HSE06 predicts that α-germanium telluride (-1% uniaxial strain parallel to [11̄00]) has an a-axis length of 4.150 Å, a lattice parameter c of 10.99 Å, a density ρ of 6.048 g/cm³, a mean nearest-neighbour distance of 2.797 Å, a min. Te–1NN distance of 2.797 Å and a longest Te–X distance (X = first-shell neighbor) of 3.271 Å. Experimentally, unstrained GeTe (R3m) has a = 4.16, c = 10.677 Å (powder XRD) and a density of 6.14 g/cm³.
r2SCAN gives orthorhombic BeZnSeTe [Pmm2, no. 25] an a-axis length of 3.979 Å, a lattice parameter b of 4.009 Å, a lattice parameter c of 5.685 Å, a density ρ of 5.145 g/cm³, a mean nearest-neighbour distance of 2.386 Å and a min. Zn–1NN distance of 2.464 Å.
HSE06+D3 gives monoclinic ordered MgBr₀.₅I₁.₅ [Pm, no. 6] (-3% uniaxial strain parallel to [010]) an a-axis length of 7.013 Å, a lattice parameter b of 3.962 Å, a lattice parameter c of 7.104 Å, a density ρ of 4.285 g/cm³, a mean nearest-neighbour distance of 2.791 Å and a min. Mg–1NN distance of 2.695 Å.
r2SCAN gives monoclinic Cd₂OS [Cm, no. 8] an a-axis length of 12.88 Å, a lattice parameter b of 3.899 Å, a lattice parameter c of 6.564 Å, a density ρ of 5.636 g/cm³, a mean nearest-neighbour distance of 2.276 Å and a ∠(a, c) of the conventional cell of 102.6 deg.
r2SCAN predicts that tetragonal YZrGe [P4/nmm, no. 129] has an a-axis length of 4.194 Å, a lattice parameter c of 7.920 Å, a density ρ of 6.024 g/cm³ and a mean nearest-neighbour distance of 2.983 Å.
r2SCAN predicts that beta-WB [Cmcm] (-0.5% uniaxial strain along [001]) has an a-axis length of 3.166 Å, a lattice parameter b of 8.474 Å, a lattice parameter c of 3.079 Å, a density ρ of 15.65 g/cm³, a mean nearest-neighbour distance of 2.087 Å and a min. W–1NN distance of 2.319 Å. When WB (Cmcm) is measured, a = 3.135, b = 8.454, c = 3.066 Å (on the paper's own axes). When unstrained WB (β, Cmcm) is measured, the density is 16 g/cm³.
r2SCAN gives Mn [R-3m] an a-axis length of 2.457 Å, a lattice parameter c of 17.93 Å, a density ρ of 8.755 g/cm³, a mean nearest-neighbour distance of 2.443 Å, a min. Mn–1NN distance of 2.443 Å and a longest Mn–X distance (X = first-shell neighbor) of 2.457 Å. When Mn (I-43m) is measured, the density is 7.3 g/cm³ (300 K).
r2SCAN gives KBaSb [F-43m] an a-axis length of 8.248 Å, a density ρ of 3.529 g/cm³ and a mean nearest-neighbour distance of 3.572 Å.
r2SCAN gives rhombohedral ordered Sc₀.₅In₀.₅N [R3m, no. 160] (-1% isotropic strain within the (0001) plane) an a-axis length of 3.471 Å, a lattice parameter c of 17.11 Å, a density ρ of 5.239 g/cm³, a mean nearest-neighbour distance of 2.112 Å, a min. In–1NN distance of 2.154 Å and a longest In–X distance (X = first-shell neighbor) of 2.173 Å.
r2SCAN gives TiW2CN2 [P3m1] an a-axis length of 2.885 Å, a lattice parameter c of 8.460 Å, a density ρ of 12.40 g/cm³ and a mean nearest-neighbour distance of 2.150 Å.
r2SCAN+D3(BJ) predicts that monoclinic Hf₂PtSe₃STe₂ [Cm, no. 8] has an a-axis length of 19.01 Å, a lattice parameter b of 3.795 Å, a lattice parameter c of 6.305 Å, a density ρ of 7.862 g/cm³, a mean nearest-neighbour distance of 2.579 Å and a ∠(a, c) of the conventional cell of 91.91 deg.
PBEsol predicts that rhombohedral YAuO₂ [R3̄m, no. 166] has an a-axis length of 3.535 Å and a density ρ of 8.161 g/cm³.
r2SCAN predicts that NiAs-type chromium monotelluride [P6₃/mmc, no. 194] has an a-axis length of 4.126 Å, a lattice parameter c of 6.439 Å, a density ρ of 6.282 g/cm³ and a mean nearest-neighbour distance of 2.875 Å. As measured, it has a = 3.98, c = 6.21 Å (NiAs type (B8)).
r2SCAN+D3(BJ) gives InAsS3 [Cmc21] an a-axis length of 3.688 Å, a lattice parameter b of 18.68 Å, a lattice parameter c of 6.309 Å, a density ρ of 4.370 g/cm³ and a mean nearest-neighbour distance of 2.452 Å.
r2SCAN predicts that 8H-SiC [P63mc] (+3% uniaxial strain along [1-100]) has an a-axis length of 3.144 Å, a lattice parameter c of 20.09 Å, a density ρ of 3.152 g/cm³, a mean nearest-neighbour distance of 1.891 Å, a min. Si–1NN distance of 1.889 Å and a longest Si–X distance (X = first-shell neighbor) of 1.922 Å. Experimentally, unstrained SiC (8H, P63mc) has a = 3.078, c = 20.108 Å. Experimentally, unstrained SiC (hexagonal, P63mc) has a density of 3.21 g/cm³ (293 K).
HSE06 gives cubic Fr₂AgGaF₆ [Fm3̄m, no. 225] (+0.75% isotropic strain within the (111) plane) an a-axis length of 9.027 Å, a density ρ of 6.662 g/cm³, a mean nearest-neighbour distance of 2.241 Å, a min. F–1NN distance of 1.920 Å, a longest F–X distance (X = first-shell neighbor) of 1.920 Å and an ε_⊥ (normal to the (111) plane) of -0.648 %.
HSE06 gives MgVO2 [C2/m] (-1% uniaxial strain along [100]) an a-axis length of 5.047 Å, a lattice parameter b of 3.029 Å, a lattice parameter c of 5.281 Å, a density ρ of 4.668 g/cm³, a mean nearest-neighbour distance of 2.080 Å and a min. Mg–1NN distance of 2.057 Å.
r2SCAN gives hexagonal TiNbAl [P6₃/mmc, no. 194] an a-axis length of 4.609 Å, a lattice parameter c of 5.447 Å, a density ρ of 5.561 g/cm³, a mean nearest-neighbour distance of 2.682 Å, a min. Al–1NN distance of 2.661 Å and a longest Al–X distance (X = first-shell neighbor) of 2.989 Å.
r2SCAN predicts that MgRh5 [P-62m] has an a-axis length of 4.718 Å, a lattice parameter c of 4.381 Å, a density ρ of 10.60 g/cm³, a mean nearest-neighbour distance of 2.691 Å, a min. Rh–1NN distance of 2.684 Å and a longest Rh–X distance (X = first-shell neighbor) of 2.798 Å.
r2SCAN predicts that tetragonal BaCa₄Zn [P4/mmm, no. 123] has an a-axis length of 3.841 Å, a lattice parameter c of 16.06 Å, a density ρ of 2.545 g/cm³, a mean nearest-neighbour distance of 3.533 Å and a mean separation ⟨d⟩ between zinc and its 8 closest neighbors of 3.225 Å.
r2SCAN+D3(BJ) predicts that NiAgC4N4 [Cmcm] has an a-axis length of 10.17 Å, a lattice parameter b of 10.24 Å, a density ρ of 2.810 g/cm³ and a mean nearest-neighbour distance of 1.319 Å.
HSE06 gives monoclinic RbLiCd₃O₄ [Cm, no. 8] (+0.5% uniaxial strain parallel to [010]) an a-axis length of 11.99 Å, a lattice parameter b of 3.700 Å, a lattice parameter c of 8.687 Å, a density ρ of 5.832 g/cm³, a mean nearest-neighbour distance of 2.180 Å and a min. Li–1NN distance of 1.968 Å.
rVV10 gives monoclinic In₂PbGeTe₂ [Cm, no. 8] (+1% isotropic strain within the (001) plane) an a-axis length of 7.870 Å, a lattice parameter b of 4.542 Å, a lattice parameter c of 12.62 Å, a density ρ of 5.754 g/cm³, a mean nearest-neighbour distance of 2.825 Å and a min. Ge–1NN distance of 2.682 Å.
r2SCAN+D3(BJ) predicts that orthorhombic AsOF [Pna2₁, no. 33] (+3% uniaxial strain parallel to [001]) has an a-axis length of 5.905 Å, a lattice parameter b of 7.719 Å, a lattice parameter c of 4.456 Å, a density ρ of 3.595 g/cm³, a mean nearest-neighbour distance of 1.769 Å and a min. O–1NN distance of 1.774 Å.